Calculations on Dy6Al2O [Fm-3m, No. 225] with r²SCAN yield a V/N of 24.9 Å³ per atom. Calculations on CaV3O6 [R3m, No. 160] with PBE+U yield a V/N of 10.9 Å³ per atom. Calculations on AlGaS2Se [Cm, No. 8] with DFT-LDA yield a V/N of 21.6 Å³ per atom. With EAM (force field), we obtain for Ni2Co7 [Immm, No. 71] a V/N of 11.1 Å³ per atom. With GGA-PBEsol, we obtain for Ir4Ni5Pt [Amm2] a V/N of 12.4 Å³ per atom. With PET-OMat-S (machine-learned potential), we obtain for Sn13C [I-4m2, No. 119] a V/N of 33.3 Å³ per atom. With GGA-PBEsol, we obtain for Rh5Ge [C2/m, No. 12] (biaxially strained by -3% in the (001) plane) a V/N of 13.2 Å³ per atom. Calculations on AlHf2NbO8 [I-4m2, No. 119] with SevenNet-l3i5 (machine-learned potential) yield a V/N of 12.3 Å³ per atom. In the lab, SiS2 (I-42d) at ambient pressure shows a volume of 21.34 Å³/atom (diffraction). With HSE, we obtain for tetragonal SiS2 (pressure: 1.5 GPa) a V/N of 21.5 Å³ per atom. Calculations on Co4P4Se3S [R3] with SCAN yield a V/N of 14.0 Å³ per atom. With HSE, we obtain for CdZn4Se3Te2 [Cm, No. 8] (biaxially strained by -0.8% in the (001) plane) a V/N of 26.2 Å³ per atom. With r²SCAN, we obtain for Cd6S5Se [P31m, No. 157] a V/N of 26.0 Å³ per atom.